First-principles data

Compound  Space group  Case  Theory  Remark  Result  experiment
Y₂Si₂O₇  Fd3̄m, No. 227  +1% uniaxial strain parallel to [110]  PET-MAD-S 1.6 (machine-learned potential)  -  E(ε) − E(0) 1.140 meV/atom; uniaxial stress (tension positive) 3.518 GPa  -
Ta3Co2  I4/mmm  -  DFT-PBEsol  -  density of states N(E) averaged over approximately E_F ± 0.2 eV 1.183 states/eV per atom; Voigt–Reuss–Hill shear modulus 66.12 GPa; modulus of elasticity (Hill average) 180.5 GPa; elastic modulus C11 291.8 GPa; elastic modulus C12 210.3 GPa; elastic modulus C13 183.8 GPa  -
B₄N₂PSb  Cm, No. 8  (100) plane strained biaxially by -1%  r2SCAN+rVV10  -  a 13.50 Å; b lattice parameter 2.637 Å; cell parameter along the c axis 5.292 Å; density ρ 4.131 g cm⁻³; average nearest-neighbor distance ⟨d_NN⟩ 1.636 Å; smallest first-neighbour distance of boron 1.410 Å  -
C₂₈H₁₄Cl₂N₄  P1̄, No. 2  -  CAM-B3LYP  doubtful: the k-mesh, or the interpolation on it, may be too coarse  calculated lowest direct band-gap energy E_dir 1.764 eV  -
B-Ta2O5  C2/c  -  evGW0@r2SCAN  -  calculated electronic band gap 4.9 eV  Ta2O5 (Amm2): band gap 4.0 eV (powder, diffuse reflectance)
GaFeZr₂C  P4/mmm, No. 123  -  DFT (r2SCAN)  not the ground state  net magnetization 0.5 Bohr magnetons per atom  -
Co₅V₄Sb₅  I4̄, No. 82  (100) plane strained biaxially by +2%  DFT (r2SCAN)  -  E(ε) − E(0) 10.95 meV/atom; half-trace of the in-plane stress tensor (compression negative) 5.130 GPa  -
Ag₃Ni₅  Cmmm, No. 65  -  DFT (r2SCAN)  -  calculated electronic band gap 0.0 eV  -
ordered Hf₀.₅Ti₀.₅SnS₄  C2/m, No. 12  (001) plane strained biaxially by +1.2%  PET-MAD-S 1.6 (machine-learned potential)  -  E(ε) − E(0) 2.186 meV/atom; half-trace of the in-plane stress tensor (compression negative) 1.257 GPa  -
FeCrB₂  Cmcm, No. 63  -  DFT-PBEsol  -  density of states N(E) averaged over approximately E_F ± 0.4 eV 0.692 states/eV per atom; spin polarisation near the Fermi level -18.77 %; largest local magnetic moment (spin contribution) 1.576 μB  -
Sn₄AgPd  P4/mmm, No. 123  -  r2SCAN+SOC  -  V/N 24 Å3/atom  -
Mn₂CoSc₃  P4/mmm, No. 123  -  DFT (LDA)  -  density of states N(E) averaged over approximately E_F ± 0.2 eV 1.208 states/eV per atom; spin polarisation near the Fermi level -58.45 %; largest local magnetic moment (spin contribution) 2.061 μB; MAE per atom (> 0 for easy axis) 0.040 meV/atom; magneto-crystalline anisotropy energy (MAE) per volume (positive values favour an easy axis) 0.415 MJ/m³; orbital moment m_orb of the most strongly magnetic element 0.039 μB  -
PbV₃  Cmcm, No. 63  -  HISS+SOC  -  V/N 16 Å3/atom  PbV3 (Pm-3n): volume 15.04 Å³/atom (diffraction)
Cs4Ca4AsPSb2  Aem2  at 3 GPa  DFT-PBEsol  -  reciprocal of the direction-averaged inverse hole effective mass 1.215 m_e  -
Sn₄C₂AsSe  P6̄m2, No. 187  -  DFT-PBEsol  -  formation energy per atom 0.6 eV atom⁻¹  -
AlWO₄  Immm, No. 71  under 5 GPa pressure  PET-MAD-S 1.6 (machine-learned potential)  -  V/N 10 Å3/atom  AlWO4 (C2/m) at ambient pressure: volume 9.78 Å³/atom (diffraction)
Ni₇PdPtFe₃  Pmmm, No. 47  -  EAM (force field)  without LO-TO splitting  maximum zone-center phonon frequency (no LO-TO splitting) 303 cm⁻¹  -
Sn₂TaSSe₅  P3m1, No. 156  (0001) plane strained biaxially by -2.25%  TASK  -  density of states N(E) averaged over approximately E_F ± 0.2 eV 0.230 states/eV per atom  -
In₄Sc₂Ca  I4/mmm, No. 139  -  DFT-PBEsol  without LO-TO splitting  maximum zone-center phonon frequency (no LO-TO splitting) 234 cm⁻¹  -
Hf3TiO8  Pmmm  at 1.5 GPa  DFT (r2SCAN)  -  a 3.526 Å; b lattice parameter 4.972 Å; cell parameter along the c axis 7.012 Å; density ρ 9.610 g cm⁻³; average nearest-neighbor distance ⟨d_NN⟩ 2.128 Å; smallest first-neighbour distance of titanium 2.101 Å  -
Rh₂MnMg  Fm3̄m, No. 225  -  HSE12  not the ground state  calculated electronic band gap 0.0 eV  -
La2AsTe  P63/mmc  -  MACE-MPA-0 (machine-learned potential)  -  formation energy per atom -1.6 eV atom⁻¹  -
Au₄Pt₂Ca  I4/mmm, No. 139  +1.2% uniaxial strain parallel to [110]  hybrid DFT (HSE06)  -  density of states N(E) averaged over approximately E_F ± 0.2 eV 0.304 states/eV per atom; E(ε) − E(0) 1.293 meV/atom; uniaxial stress (tension positive) 1.743 GPa  -
Mn₂B  I4/mcm, No. 140  (001) plane strained biaxially by +1.5%  DFT-PBEsol  -  density of states N(E) averaged over approximately E_F ± 0.2 eV 0.800 states/eV per atom; E(ε) − E(0) 7.030 meV/atom; half-trace of the in-plane stress tensor (compression negative) 8.940 GPa  -
ordered CaCuCrTe₀.₅S₂.₅  Pm, No. 6  -  DFT (r2SCAN)  -  net magnetization 0.5 Bohr magnetons per atom  -
C16H8S3  P212121  -  rVV10  doubtful: the cell isn't fully relaxed  calculated lowest direct band-gap energy E_dir 2.767 eV  -
Mn₂LaGeSi  I4mm, No. 107  (001) plane strained biaxially by +1%  DFT-PBEsol  -  V/N 17 Å3/atom  -
PdAu2F5  C2/m  -1% uniaxial strain along [100]  r2SCAN+D3(BJ)  doubtful  density of states N(E) averaged over approximately E_F ± 0.2 eV 0.226 states/eV per atom  -
U2TlSe6  Immm  +3.6% biaxial strain in the (001) plane  hybrid DFT (HSE06)  doubtful: the cells may be in different spin or electronic states, so their differences needn't come from the stated change  net magnetization 0.4 Bohr magnetons per atom  -
Ag5Cu2Au  Pmm2  -  DFT (r2SCAN)  -  calculated electronic band gap 0.0 eV  -
Sn₂MoO₆  P4₂/mnm, No. 136  -  LAK  -  calculated electronic band gap 0.3 eV  -
rutile VO₂  P4₂/mnm, No. 136  -  TPSS  doubtful: it includes the strain energy of another functional's geometry  formation energy per atom -2.4 eV atom⁻¹  formation enthalpy -713 kJ/mol (tetragonal)